Calculated properties

1. AlCrO$_{3}$ (space group R$\bar{3}$, no. 148): r2SCAN+U atomic volume 9 Å^3/atom
2. T′-La2CuO4 (space group I4/mmm): r2SCAN atomic volume 14 Å^3/atom [observed: La2CuO4 (Cmce): volume 13.63 Å³/atom (diffraction)]
3. AlBa$_{2}$F$_{7}$ (space group P4$_{2}$/m, no. 84): PBE atomic volume 18 Å^3/atom
4. Mn2AsP (space group P-6m2): r2SCAN atomic volume 16 Å^3/atom